Calculated properties

Crystal	Symmetry	System	experiment	Method	Average volume per atom [Å³ per atom]
D022 TaNi<sub>3</sub>	-	-	volume 12.26 Å³/atom (diffraction)	GGA-PBEsol	11.9
HgPbSeTe	R3m	-	-	GGA-PBE	39.2
PtCu6	R-3m	-2% biaxial strain in the (0001) plane	-	GGA-PBEsol	11.8
ZnSnN<sub>2</sub>	R3m, no. 160	-	-	GGA-PBE	14.1
Zn<sub>3</sub>SSe<sub>2</sub>	I-4m2, no. 119	uniaxially strained by -3% along [001]	-	r2SCAN meta-GGA	21.3
β-Zr	-	at a pressure of 0.5 GPa	Zr (Im-3m) at ambient pressure: volume 23.72 Å³/atom (diffraction)	EAM (force field)	22.7
MoO<sub>3</sub>	Cmcm, no. 63	at a pressure of 2 GPa	MoO3 (Pnma) at ambient pressure: volume 12.69 Å³/atom (diffraction)	rev-vdW-DF2	12.1
Ba<sub>3</sub>Sn<sub>2</sub>	P4<sub>3</sub>2<sub>1</sub>2, no. 96	uniaxially strained by -1% along [001]	-	MACE-MPA-0 (machine-learned potential)	39.8